Computed values

We ran DFT-LDA on the cesium sodium phosphide Cs₂NaP [P6₃/mmc] (remark: doubtful: it relaxed to a cell whose proportions differ from the given one's by over 8%) and found that its volume per atom is 34.4 Å³/atom.
We ran Stillinger-Weber (force field) on wurtzite HgSe [P6₃mc] and found that its volume per atom is 28.1 Å³/atom. Measurements on HgSe (F-43m) find a volume of 28.07 Å³/atom (diffraction).
When the Pt-Cu-Al compound Pt₂CuAl [P2/m] (-1% uniaxial strain along [001]) is calculated with DFT (PBEsol), the volume per atom is 14.0 Å³/atom.
We ran PET-OMat-S (machine-learned potential) on ordered Hf₁.₅Ti₀.₅Ni₃ [Amm2] and found that its volume per atom is 14.4 Å³/atom.
We ran Stillinger-Weber (force field) on Cd3Zn2Se3Te2 [Cm] (-0.75% uniaxial strain along [100]) and found that its volume per atom is 27.8 Å³/atom.
When rhombohedral Bi₂Se₃ [R3̄m] (+3% uniaxial strain along [1-100]) is calculated with rev-vdW-DF2, the volume per atom is 29.3 Å³/atom. In the lab, unstrained Bi2Se3 (R-3m) shows a volume of 28.38 Å³/atom (diffraction).
We ran DFT (PBEsol) on SmCuGe [Cmcm] and found that its volume per atom is 20.0 Å³/atom.
When the silver vanadium titanium selenide Ag₂V₂TiSe₆ [P3̄1m] is calculated with MACE-MPA-0 (machine-learned potential), the volume per atom is 21.2 Å³/atom.
We ran r2SCAN meta-GGA on Cu2HgSnSe4 [Pmm2] and found that its volume per atom is 24.9 Å³/atom. When Cu2HgSnSe4 (I-42m) is measured, the volume is 24.25 Å³/atom (diffraction).
When the tantalum gallium silicide Ta₂GaSi [P6₃/mmc] is calculated with DFT (PBEsol), the volume per atom is 17.2 Å³/atom.
We ran DFT (PBEsol) on SrMnNiGe2 [F222] (I-4m2 order) and found that its volume per atom is 17.8 Å³/atom.
When Cd₂Hg₂S₂Se₃Zn [Cm] (+2% biaxial strain in the (100) plane) is calculated with Stillinger-Weber (force field), the volume per atom is 26.2 Å³/atom.
When Ca2Ga2O5 [Ima2] (-1.2% uniaxial strain along [010]) is calculated with r2SCAN meta-GGA, the volume per atom is 12.1 Å³/atom.
When CdFeC2O6 [R-3] (spins ferromagnetic) is calculated with r2SCAN meta-GGA, the volume per atom is 10.5 Å³/atom.
When WMo2S2Se2Te2 [P3m1] (-3% biaxial strain in the (0001) plane) is calculated with r2SCAN+D3(BJ), the volume per atom is 20.6 Å³/atom.
We ran r2SCAN meta-GGA on Ge₆PbSi [I4̄] (-1.5% biaxial strain in the (110) plane) and found that its volume per atom is 23.8 Å³/atom.
When Nb5MoMn4 [P4/mmm] is calculated with DFT (PBEsol), the volume per atom is 14.4 Å³/atom.
When Zr4Co4AlIn [C2/m] is calculated with r2SCAN meta-GGA, the volume per atom is 16.4 Å³/atom.
We ran HISS on the Sc-Ta-Ni-Ga compound ScTaNi₄Ga₂ [P6̄m2] and found that its volume per atom is 13.6 Å³/atom.
When B₄CCl₆O [R3m] is calculated with HSE06+D3, the volume per atom is 23.0 Å³/atom. As measured, it has a volume of 22.69 Å³/atom (292 K, diffraction).
When Bi2RuTiO6 [C2/m] (at 12 GPa) is calculated with r2SCAN meta-GGA, the volume per atom is 11.8 Å³/atom.
We ran PET-MAD-S 1.6 (machine-learned potential) on the cesium lead bromide CsPbBr₃ [P4/mbm] and found that its volume per atom is 40.7 Å³/atom. When CsPbBr3 (Pnma) is measured, the volume is 39.66 Å³/atom (293 K, diffraction).
We ran r2SCAN meta-GGA on Ba2NiN2 [I4/mmm] and found that its volume per atom is 21.4 Å³/atom.
We ran r2SCAN meta-GGA on the zinc scandium aluminum oxide Zn₂Sc₃AlO₈ [R3̄m] and found that its volume per atom is 11.3 Å³/atom.
When the barium aluminum tin oxide BaAl₂SnO₆ [P4/mmm] (at 4 GPa) is calculated with DFT-LDA, the volume per atom is 10.2 Å³/atom.
When Hg₃Se₄Te₂Zn₃ [Cm] is calculated with r2SCAN meta-GGA, the volume per atom is 28.0 Å³/atom.
When the Ce-Ga compound CeGa [Cmcm] (+1% biaxial strain in the (001) plane) is calculated with DFT (PBEsol), the volume per atom is 24.4 Å³/atom.
We ran DFT (PBEsol) on the barium manganese nitride Ba₂MnN₃ [P1̄] and found that its volume per atom is 17.0 Å³/atom.
When fluorite-type PtSn₂ is calculated with PET-OMat-S (machine-learned potential), the volume per atom is 23.4 Å³/atom. In the lab, it shows a volume of 22.19 Å³/atom (diffraction).
We ran PET-MAD-S 1.6 (machine-learned potential) on the Al-Sn compound Al₈Sn [I4/mmm] and found that its volume per atom is 17.1 Å³/atom.
When Mg3Hg4Se2Te5 [R3m] (at 4 GPa) is calculated with PET-MAD-S 1.6 (machine-learned potential), the volume per atom is 30.1 Å³/atom.
We ran TPSS on MgSnBi2 [I-42d] (at 3 GPa) and found that its volume per atom is 35.5 Å³/atom.